First-principles data

## K2PdCl4 (P4/mmm, tetragonal), under biaxial strain of -0.75% in the (001) plane
DFT (PBEsol) results
V/N: 28.2 Å³ per atom
measured: unstrained K2PdCl4 (P4/mmm): volume = 28.77 Å³/atom (diffraction)

## TaWS2Se2 (P3m1, trigonal), uniaxial [11-20] strain of +1.5%, laterally clamped
PBE+D3(BJ) results
average nearest-neighbour interatomic distance: 2.479 angstrom
shortest bond length from S to its first coordination sphere: 2.425 angstrom
longest center-to-vertex distance in the S coordination polyhedron: 2.459 angstrom

## Al2AsSb (Pmm2, orthorhombic)
DFT (PBEsol) results
remark: without LO-TO splitting
highest-frequency Γ mode without LO–TO splitting: 293 cm⁻¹

## La5Si5I3 (C2/m, monoclinic), ε_biax = -3% in the (001) plane, all other strains zero
DFT (PBEsol) results
DOS near EF (about ±0.4 eV): 0.366 states/eV per atom
strain-induced change in total energy: 19.70 meV/atom
average of the two in-plane principal stresses (tension taken as positive): -4.017 GPa

## GaAlPBi (Pmm2)
DFT-LDA results
computed band gap: 0.00 eV

## Zn3InGaO6 (R3m)
DFT-LDA results
computed lowest direct band-gap energy E_dir: 0.813 eV

## PbCl2, sheet
DFT (PBEsol) results
electron affinity χ: 4.27 eV

## Co2Si (Fm-3m, cubic), alternating spin-up and spin-down (110) planes
DFT (PBE) results
highest spin moment of any atom: 0.000 Bohr magnetons
energy relative to the ferromagnetically initialized state: 2.44 meV per Co atom

## half-Heusler MgCuBi
DFT (PBEsol) results
ρ_calc: 7.751 g/cm3
average nearest-neighbour interatomic distance: 2.744 angstrom
lattice constant a: 6.336 angstrom
average Cu-site bond length (8 nearest neighbors): 2.744 angstrom
measured: a = 6.256 Å (cubic fluorite-like)

## ZrSi6C7 (R3m, rhombohedral)
r2SCAN+rVV10 results
V/N: 11.1 Å³ per atom

## CuO (P4_2/mmc, tetragonal)
DFT (PBE) results
bulk modulus B0: 141 GPa

## zincblende BP (F-43m, cubic), uniaxially strained by -1% along [110]
GW (G0W0 from PBEsol) results
computed lowest direct band-gap energy E_dir: 4.131 eV
measured: BP (F-43m): smallest direct gap = 4.25 eV (film, photo- and electroreflectance)

## TaCrN2 (Imm2)
SCAN results
DOS near EF (about ±0.2 eV): 0.507 states/eV per atom
average Fermi velocity: 2.797 10⁵ m/s

## CsCl-type RuSi (Pm-3m, cubic)
r2SCAN meta-GGA results
E_f: -0.65 eV per atom
measured: RuSi (phase not stated): formation enthalpy = -67 kJ/mol, or -0.347 eV/atom (298 K)

## HfTiO4 (P-4m2), at 12 GPa
DFT (PBEsol) results
V/N: 9.7 Å³ per atom

## PdNi5Al6 (C2/m, monoclinic), ε_biax = +1.5% in the (010) plane, all other strains zero
DFT-LDA results
DOS near EF (about ±0.4 eV): 0.416 states/eV per atom